Computed values

Crystal & Symmetry & Case & Theory & Remark & Result & expt. \\
\hline
NaC & I41/acd & (110) surface, 11.8 Å film & r2SCAN & - & ionisation energy 5.2 eV & - \\
ordered Sn$_{0.5}$Si$_{0.5}$O$_{2}$ & Cmmm & Si-site Sb, 1 out of 4 & PBEsol & - & a-axis lattice constant 6.464 Å; lattice parameter b 6.529 Å; unit-cell edge length c 3.030 Å; average nearest-neighbor distance at the 6-coordinate dopant site 2.076 Å; ΔV$_{atom}$/V$_{atom}$ 7.083 % & - \\
ordered Mg$_{0.25}$Zn$_{0.75}$Te & P6$_{3}$mc & - & PBEsol & doubtful: it includes the strain energy of another functional's geometry & mixing energy relative to MgTe and ZnTe in the P63mc structure 12.57 meV/atom & - \\
Y$_{2}$ScInGa$_{2}$N$_{6}$ & Cm & - & HSE06 & - & computed bandgap energy 2.4 eV & - \\
Ga$_{5}$PAs$_{2}$Sb$_{2}$ & Imm2 & - & PBE & without LO-TO splitting & highest-frequency Γ mode without LO–TO splitting 324 cm-1 & - \\
GeS & R3m & (11$\bar{2}$0) slab, 11.3 Å thick layer & RPBE & - & ionisation energy 4.7 eV & GeS (orthorhombic (GeS-type, Pnma)): ionisation energy = 5.7 eV (photoemission) \\
LiGaO$_{2}$ & I4$_{1}$/amd & (001) slab, 4.3 Å thick layer & PBEsol & - & mean NN distance 1.991 Å; slab thickness between the outermost nuclei 2.486 Å; shortest interatomic distance d$_{min}$ 1.953 Å & - \\
RuPdZnPb & P4mm & (110) slab, 9.1 Å thick layer & rev-vdW-DF2 & - & E$_{vac}$ − E$_{F}$ 4.5 eV & - \\